compound  space group  case  measured  functional  remark  result
La₂Ni₄AsPN₂  Amm2  -  -  DFT (PBEsol)  -  V/N 13.8 Å^3/atom
zinc blende InP  -  -  volume = 25.03 Å³/atom (diffraction)  hybrid DFT (HSE06)  -  V/N 25.7 Å^3/atom
SrAg₂Te₂ (strontium silver telluride)  C2/c  (110) face, thickness t = 9.7 Å  -  optPBE-vdW  -  ionisation energy 4.73 eV
intermetallic Sc₃PdGaSn  I4/mmm  -  -  DFT (PBEsol)  -  longitudinal sound velocity vl (polycrystalline) 4.605 km s⁻¹; transverse sound velocity vt of the polycrystalline aggregate 2.326 km s⁻¹; θD from the mean sound velocity 289.4 K
SnGeSe₂  P2₁/m  two-dimensional structure, 1 ML  -  hybrid DFT (HSE06)  doubtful: it includes the strain energy of another functional's geometry  formation energy -0.27 eV per atom
intermetallic RuCoNi  C2/m  (100) face, thickness t = 15.7 Å  -  hybrid DFT (HSE06)  doubtful: it includes the strain energy of another functional's geometry  E_surf 1.84 J/m²
AgAlSe2  R-3m  neutral Se vacancy, 28-atom cell, from the pure elements  -  AM05  -  defect formation enthalpy ΔHf 1.98 eV
Ru₂PdNiSiGe₃  Cm  -  -  DFT (PBEsol)  -  electronic density of states near the Fermi level (within about 0.4 eV) 0.377 states/eV per atom; alloy formation enthalpy from the Pm parent compounds Ru₂PdNiGe₄ and Ru₂PdNiSi₄ 5.901 meV per atom